hexagonal Gd2O3, neutral interstitial H, supercell of 30 atoms by r2SCAN (remark: doubtful) → total magnetization of the cell 83.57 μB, largest local magnetic moment (spin contribution) 6.813 μB
MoW3S8 (space group R3m), sheet, 2 layers by PBEsol → calculated band gap 1.26 eV; vs lab value: Mo0.25W0.75S2 (R3m): band gap 2.27 eV (nanostructure, 1 layer, 295 K, scanning tunnelling spectroscopy)
fcc Al by LDA → mean density of states in a window of roughly ±0.2 eV centred on E_F 0.380 states/eV per atom, mean magnitude of the group velocity on the Fermi surface 14.96 10⁵ m/s
willemite-II Si3N4, neutral N monovacancy, supercell of 28 atoms by PBE → mean outward relaxation of the nearest neighbours around the defect -0.059 Å, max. displacement of host atoms 0.079 Å